With r2SCAN, we obtain for Ga4AlP2Bi3 (Cm) a volumetric mass density of 6.188 g/cm^3, an average nearest-neighbor distance of 2.519 Å, a lattice constant a of 13.93 Å, a lattice parameter b of 4.227 Å, a unit-cell parameter c of 10.40 Å and a cell angle beta (conventional cell) of 119.3 °.
Calculations on Fe4Al3 (#139) with BLYP yield an electronic density of states near the Fermi level (within about 0.2 eV) of 0.639 states/eV per atom, a spin polarization ratio near the Fermi energy of -18.32 % and a largest atomic spin magnetic moment of 2.225 Bohr magnetons.
Calculations on ZnGa2O4 (#63) with HISS yield a calculated Eg (direct) of 5.298 eV and a mh* (harmonic average over directions) of 1.181 m₀.
Calculations on CdGa (#187) (lattice parameters set to MgGa values) with HSE06 (remark: doubtful) yield an average electron speed at the Fermi level of 13.62 10⁵ m/s.
Calculations on 1T-SiTe2 (#164) (uniaxial strain ε = -1% along [11-20]) with r2SCAN+D3(BJ) (remark: without LO-TO splitting) yield a highest optical phonon frequency at Γ of 332 cm-1.
With r2SCAN, we obtain for HfZrIn (#107) an electron-phonon resistivity at 300 K of 44.6 μΩ·cm.
With PBEsol+SOC, we obtain for Zr3CuZn2 (P4mm) an electronic density of states near the Fermi level (within about 0.2 eV) of 0.736 states/eV per atom.
Calculations on BiPTe2S (P2/m) with PET-MAD-S 1.6+D3(BJ) (machine-learned potential) yield an E_form of -0.09 eV atom⁻¹.
Calculations on InAlN2 (#166) (at p = 7.5 GPa) with DD-PBE0 yield a calculated Eg (direct) of 3.658 eV. When Al0.5In0.5N (alloy, wurtzite, P63mc) is measured, the optical gap is 2.56 eV (film, sputtered on sapphire, degenerate n-type 10^20-10^21 cm-3, Burstein-Moss shifted).
Calculations on Ta4CP2N (#164) (lattice parameters set to V4CP2N values) with PBEsol yield an electron-phonon resistivity at 300 K of 22.9 μΩ·cm.
With HISS, we obtain for Cu2InAlSe2S2 (#1) a vL (polycrystal) of 4.839 km s⁻¹, a transverse acoustic velocity vT in polycrystalline form of 2.530 km s⁻¹ and an elastic Debye temperature θD of 303.5 K.
Calculations on In2Ga5N4As3 (#8) with r2SCAN (remark: without LO-TO splitting) yield a highest optical phonon frequency at Γ of 612 cm-1.
With PET-OMat-S (machine-learned potential), we obtain for Y2CoNiSe6 (#148) an E_form of -0.93 eV atom⁻¹.
With PBEsol, we obtain for CdCuSi (#216) a calculated bandgap of 0.00 eV.
Calculations on AlInO2 (#107) (uniaxial strain ε = +2% along [110]) with HSE06+BSE yield a 589 nm refractive index with excitonic contributions included of 2.486.
With PBEsol, we obtain for Mg2LaZn2 (#139) (-1% isotropic strain within the (110) plane) (remark: without LO-TO splitting) a highest optical phonon frequency at Γ of 279 cm-1.
Calculations on InBiO4 (Cmcm) with HSE06 yield a calculated Eg (direct) of 1.662 eV.
With PBEsol, we obtain for V2GaC (#160) (remark: without LO-TO splitting) a highest optical phonon frequency at Γ of 722 cm-1.
Calculations on Hf2ZnCu (#123) with LDA+SOC yield an electronic density of states near the Fermi level (within about 0.2 eV) of 1.120 states/eV per atom and an average electron speed at the Fermi level of 2.113 10⁵ m/s.
With HISS, we obtain for rock-salt InAs (#225) an electronic density of states near the Fermi level (within about 0.2 eV) of 0.458 states/eV per atom and an average electron speed at the Fermi level of 8.991 10⁵ m/s.
Calculations on Pt3SSe3Te2 (#156) with r2SCAN+D3(BJ) yield a lowest zone-center optical phonon frequency (negative if imaginary) of 21.67 cm-1.
With HSE06, we obtain for Ta4NiCo (#97) (uniaxial strain ε = +1.5% along [001]) an electronic density of states near the Fermi level (within about 0.2 eV) of 0.736 states/eV per atom, an elastic strain energy of 3.699 meV per atom and a uniaxial tensile stress (negative in compression) of 5.166 GPa.
With r2SCAN, we obtain for AlB4N5 (I-4) (+1.5% biaxial strain in the (001) plane) a cell volume per atom of 6.8 A^3/atom.
With HSE06, we obtain for HfGe (#194) a calculated bandgap of 0.00 eV. Measurements on HfGe (Pnma) find a band gap of 0 eV (metallic, no gap).